Computed values

formula  symmetry  system  theory  remark  result  measured
GePdRu  P4/nmm  (001) in-plane biaxial strain of +3%  PBE  -  out-of-plane strain normal to (001) -3.812 %  -
CuAu-ordered GaInSb2  -  -  PBEsol  -  mean atomic volume 31.6 A^3/atom  -
H8MgP2  P-3m1  -  r²SCAN+rVV10  doubtful: it includes the strain energy of another functional's geometry  formation energy per atom 0.44 eV atom⁻¹  -
HfNb2Se8Zr  P2/m  -  BLYP  doubtful: it includes the strain energy of another functional's geometry  formation energy per atom -0.61 eV atom⁻¹  -
Co5Fe6Ni  Pmmm  -  MEAM (force field)  -  bulk modulus B_0 210 GPa  -
PbPdPtSb  P3m1  -  PET-MAD-S 1.6 (machine-learned potential)  -  bulk modulus B_0 99 GPa  -
AlAsLaZn2  P4/nmm  -  PBE  -  mean atomic volume 20.7 A^3/atom  -
VSiC2  P3m1  on the lattice of MoSiC2  RPBE  -  density of states within about 0.4 eV of the Fermi energy 0.440 states/eV per atom; near-E_F spin polarization 16.65 %; highest spin moment of any atom 0.732 Bohr magnetons  -
FHY  F-43m  -  PBE  -  density ρ 4.536 g/cc; average distance from each atom to its closest neighbor 2.348 Å; unit cell dimension a 5.423 Å; mean Y-site bond distance (CN = 8) 2.348 Å  -
AgCuNiSn  R3m  P = 10 GPa  r²SCAN  -  mean atomic volume 14.1 A^3/atom  -
TiAu2  I4/mmm  +1.6% biaxial strain in the (001) plane  MACE-MPA-0 (machine-learned potential)  -  mean atomic volume 17.5 A^3/atom  unstrained TiAu2 (I4/mmm): volume 16.74 Å³/atom (diffraction)
NiSc  Pm-3m  -3% biaxial strain in the (001) plane  r²SCAN  doubtful  strain energy 19.16 meV atom⁻¹  -